First-principles data

We ran PBE on MoSn2 [P6222] and found that its minimum optical phonon frequency ω_min at the Γ point (imaginary modes negative) is 74.01 cm^-1.
We ran Stillinger-Weber (force field) on ordered Cd0.5Hg0.5S [P3m1] and found that its minimum optical phonon frequency ω_min at the Γ point (imaginary modes negative) is 74.46 cm^-1.
When 1T-HfSe2 [P-3m1] (-1.5% biaxial strain in the (0001) plane) is calculated with CHGNet 0.3.0+D3(BJ) (machine-learned potential), the minimum optical phonon frequency ω_min at the Γ point (imaginary modes negative) is 87.20 cm^-1.
We ran MACE-MPA-0 (machine-learned potential) on TaNiAl2 [I4/mmm] (remark: doubtful: it relaxed to a cell whose proportions differ from the given one's by over 8%) and found that its minimum optical phonon frequency ω_min at the Γ point (imaginary modes negative) is 111.6 cm^-1.
We ran CHGNet 0.3.0 (machine-learned potential) on LuPb2TaO6 [P4/mmm] and found that its minimum optical phonon frequency ω_min at the Γ point (imaginary modes negative) is -201.0 cm^-1.
When zinc-blende Si0.5Ge0.5 [F-43m] (+1.5% biaxial strain in the (001) plane) is calculated with PBEsol, the minimum optical phonon frequency ω_min at the Γ point (imaginary modes negative) is 398.4 cm^-1.
We ran r2SCAN on ordered InSb0.5As0.5 [P-4m2] and found that its minimum optical phonon frequency ω_min at the Γ point (imaginary modes negative) is 37.91 cm^-1.
When hcp cobalt [P63/mmc] (+2.4% biaxial strain in the (0001) plane, other dimensions held) is calculated with MEAM (force field), the minimum optical phonon frequency ω_min at the Γ point (imaginary modes negative) is 155.3 cm^-1.
We ran PET-OMat-S (machine-learned potential) on PtPdTi2Ge4 [Pm] and found that its minimum optical phonon frequency ω_min at the Γ point (imaginary modes negative) is 64.06 cm^-1.
When Fe3CoPt4 [C2/m] is calculated with EAM (force field), the minimum optical phonon frequency ω_min at the Γ point (imaginary modes negative) is 49.78 cm^-1.
We ran PBE on wurtzite InP [P63mc] and found that its minimum optical phonon frequency ω_min at the Γ point (imaginary modes negative) is 53.70 cm^-1.
When ordered In0.5Al0.5As0.5Sb0.5 [P3m1] (-0.5% uniaxial strain along [11-20]) is calculated with PBEsol, the minimum optical phonon frequency ω_min at the Γ point (imaginary modes negative) is 32.02 cm^-1.
We ran SevenNet-0 (machine-learned potential) on Sc2In2Al3N7 [R3m] and found that its minimum optical phonon frequency ω_min at the Γ point (imaginary modes negative) is 64.00 cm^-1.
When Zr2TiNiSi4 [Pm] is calculated with MACE-MPA-0 (machine-learned potential), the minimum optical phonon frequency ω_min at the Γ point (imaginary modes negative) is 91.92 cm^-1.
When ordered Si0.5Sn0.5 [Pmma] (-3.6% biaxial strain in the (100) plane, other dimensions held) is calculated with GFN1-xTB (tight binding), the minimum optical phonon frequency ω_min at the Γ point (imaginary modes negative) is -79.76 cm^-1.
When In3GaBN5 [R3m] is calculated with GFN1-xTB (tight binding), the minimum optical phonon frequency ω_min at the Γ point (imaginary modes negative) is -305.6 cm^-1.
When 2H-WSe2 [P63/mmc] (+1% biaxial strain in the (0001) plane) is calculated with LDA, the minimum optical phonon frequency ω_min at the Γ point (imaginary modes negative) is 24.59 cm^-1.
We ran SevenNet-l3i5 (machine-learned potential) on Sc2AlN3 [P-3m1] (at 3 GPa) and found that its minimum optical phonon frequency ω_min at the Γ point (imaginary modes negative) is 157.5 cm^-1.
When Ta2Al3C4 [P63/mmc] is calculated with PET-OMAD-S (machine-learned potential), the minimum optical phonon frequency ω_min at the Γ point (imaginary modes negative) is 51.42 cm^-1.
We ran SevenNet-l3i5 (machine-learned potential) on In2CO [R3m] and found that its minimum optical phonon frequency ω_min at the Γ point (imaginary modes negative) is 80.14 cm^-1.
We ran PBEsol on CaZn2P2 [P-3m1] (-1% biaxial strain in the (0001) plane) and found that its minimum optical phonon frequency ω_min at the Γ point (imaginary modes negative) is 90.32 cm^-1.
We ran Stillinger-Weber (force field) on ordered Cd0.8Hg0.2Te [P3m1] and found that its minimum optical phonon frequency ω_min at the Γ point (imaginary modes negative) is 14.31 cm^-1.
We ran MACE-MPA-0 (machine-learned potential) on Mn3Ni [Pm-3m] and found that its minimum optical phonon frequency ω_min at the Γ point (imaginary modes negative) is 167.8 cm^-1.
When K2CaC2O6 [R-3m] (-1.5% biaxial strain in the (0001) plane, other dimensions held) is calculated with PBE, the minimum optical phonon frequency ω_min at the Γ point (imaginary modes negative) is 61.38 cm^-1, the mean clamped-ion dielectric constant is 2.545, the direction-averaged n(0) is 1.595 and the n_e − n_o is -0.173. In experiments on unstrained K2CaC2O6 (R-3m), the refractive index is 1.605 (at 589 nm, in the basal plane).